{"formula": "hexagonal La2O3", "xc": "MS2", "heat of formation [eV per atom]": -3.50, "experimental value": "formation enthalpy -1793.7 kJ/mol (A-type, 298 K)"}
{"formula": "isoferroplatinum (FePt3)", "xc": "r2SCAN-L", "atomic volume [Å³ per atom]": 14.9, "experimental value": "volume 14.42 Å³/atom (diffraction)"}
{"formula": "BaMgF4", "sg": "Cmc21", "xc": "DFT (LDA)", "elastic stiffness constant C33 [GPa]": 103, "elastic stiffness constant C44 [GPa]": 27.7, "elastic stiffness constant C66 [GPa]": 34.4}
{"formula": "ReB4", "sg": "P63/mmc", "xc": "HSE06+D3", "bulk modulus [GPa]": 351}
{"formula": "CaZnOS", "sg": "P63mc", "xc": "SCAN", "lattice constant a [Å]": 3.741, "lattice parameter c [Å]": 11.293, "experimental value": "a = 3.757, c = 11.404 Å"}
{"formula": "La2O2(SO4)", "sg": "C2/c", "xc": "revTPSS", "compressional wave velocity v_p [km/s]": 5.40, "transverse elastic wave velocity [km/s]": 2.70, "θ_D [K]": 374, "experimental value": "Debye temperature 360 K (powder, calorimetric, common value for Y, La, Eu compounds, ±50 K)"}
{"formula": "half-Heusler HfNiSn", "sg": "F-43m", "xc": "DFT-HSE06", "bulk modulus [GPa]": 138}
{"formula": "B2 RuAl", "sg": "Pm-3m", "xc": "DFT-HSE06", "magnetic moment [μ_B/atom]": 0.00}